Computed values

compound	symmetry	measured	theory	result
NbVNi2B2 (niobium vanadium nickel boride)	Pmn21, orthorhombic	-	r²SCAN	bulk modulus K 273 GPa
L21 InTiAu2	-	volume 17.38 Å³/atom (diffraction)	r²SCAN	atomic volume 18.1 A^3/atom
HfZrOs2	Fm-3m	-	r²SCAN	atomic volume 17.3 A^3/atom
cubic Mg2Si	-	-	a fit to the RPA's screening (on r2SCAN's bands)	range-separation parameter μ 1.13 Å⁻¹
Li2Y3CuGe3	Amm2	-	r²SCAN	bulk modulus K 72 GPa
perovskite VMnO3	-	-	r²SCAN	calculated density 4.77 g/cm^3; cohesive energy of the solid 5.67 eV/atom
CsTl2Cl3 (cesium thallium chloride)	Cmcm, orthorhombic	-	PBE	calculated electronic band gap 3.18 eV
B33 NiTi	-	NiTi (austenite, Pm-3m): Young's modulus 83 GPa; NiTi (phase not stated): shear modulus 27 GPa (parent (austenite) phase)	r²SCAN	shear modulus 45 GPa; E 123 GPa
TlOCl	Pmmn, orthorhombic	-	HSE06	calculated electronic band gap 1.86 eV
PaN2 (protactinium nitride)	C2/m, monoclinic	-	r²SCAN	atomic volume 13.4 A^3/atom
RbAu intermetallic	P63/mmc, hexagonal	-	PBE	ΔHf -0.21 eV/atom
half-Heusler VRuSb	F-43m	-	PBE	ΔHf -0.21 eV/atom